Ga₅AlP₆ (010) (Cm, no. 8), 17.5 Å thick layer by GGA-PBE -> E_vac − E_VBM 5.39 eV
CdO (F-43m), (110) surface, 9.0 Å film by GGA-PBEsol -> E_vac − E_VBM 5.71 eV
ordered Mg₀.₅Zn₀.₅O (112̄0) (P3m1, no. 156), 4.9 Å thick layer by PBE+D3(BJ) -> E_vac − E_VBM 5.71 eV
ordered In₀.₅Ga₀.₅P (112̄0) (P3m1, no. 156), 8.0 Å thick layer by PBEsol+D3 -> E_vac − E_VBM 5.45 eV
α-Ga2O3 (R-3c), (0001) surface, 4.5 Å film by rVV10 -> E_vac − E_VBM 6.31 eV
orthorhombic AgCsCl₂ (001), 5.8 Å thick layer by GGA-PBE -> E_vac − E_VBM 5.46 eV
AgLiCl₂ (110) (P4/mmm, no. 123), 5.3 Å thick layer by RPBE -> E_vac − E_VBM 5.27 eV
ordered Sn₀.₂₅Si₀.₇₅ (010) (Fmm2, no. 42), 19.3 Å thick hydrogen-passivated film by HSE06@PBE -> E_vac − E_VBM 4.59 eV
ZnPS₃ (C2/m, no. 12), 2D sheet, thickness of 2 layers by PBE+D3(BJ) -> E_vac − E_VBM 6.00 eV
rutile titania (101), 5.0 Å thick layer by HSE06 hybrid DFT -> E_vac − E_VBM 8.01 eV [measured: TiO2 (P42/mnm): ionisation energy = 8.2 eV ((110) face)]
ordered AlSe₀.₅S₀.₅, 2D sheet by GGA-PBE -> E_vac − E_VBM 6.01 eV
Pb₃S₂Se (101̄0) (P3̄m1, no. 164), 14.6 Å thick layer by TPSS -> E_vac − E_VBM 4.70 eV
zinc-blende GaAs (F-43m), (110) surface, 10.2 Å film by HSE06@PBE -> E_vac − E_VBM 5.28 eV [measured: ionisation energy = 5.5 eV (zinc blende, single crystal, (110) face, cleaved in UHV)]
Sc₂Se₃ (scandium(III) selenide) (Pnma, no. 62), (010)-oriented surface, 3.8 Å thick layer by PW91 -> E_vac − E_VBM 6.20 eV
ferroelectric lithium tantalate (112̄0) (R3c, no. 161), 7.7 Å thick layer by GGA-PBE -> E_vac − E_VBM 7.01 eV
ordered Cd₀.₄Zn₀.₆S (112̄0) (R3m, no. 160), 5.9 Å thick layer by PBE+D3(BJ) -> E_vac − E_VBM 6.07 eV
SiO₂ (silicon dioxide), thin film exposing the (110) face, film thickness ~12 Å by DFT-LDA -> E_vac − E_VBM 8.06 eV
AlN (aluminum nitride), thin film exposing the (112̄0) face, roughly 8 Å in thickness, outermost Al sites occupied by In by GGA-PBE -> E_vac − E_VBM 4.89 eV
ZrTi3O8 (Cmmm), (100) surface, 9.7 Å film by r2SCAN meta-GGA -> E_vac − E_VBM 7.64 eV
AlTlPAs (112̄0) (P3m1, no. 156), 4.1 Å thick layer by HSE06+D3(BJ) -> E_vac − E_VBM 5.92 eV
monoclinic silver(I) carbonate (001), 9.8 Å thick layer by GGA-PBEsol -> E_vac − E_VBM 6.15 eV
rhombohedral antimony (0001), 3.7 Å thick layer by GGA-PBE -> E_vac − E_VBM 5.07 eV
4H-silicon carbide (101̄0), 5.3 Å thick hydrogen-passivated film by PBEsol+D3 -> E_vac − E_VBM 5.12 eV
CsBiF₆ (cesium hexafluorobismuthate), thin film exposing the (112̄0) face, roughly 8 Å in thickness, outermost F sites occupied by H by WC -> E_vac − E_VBM 8.01 eV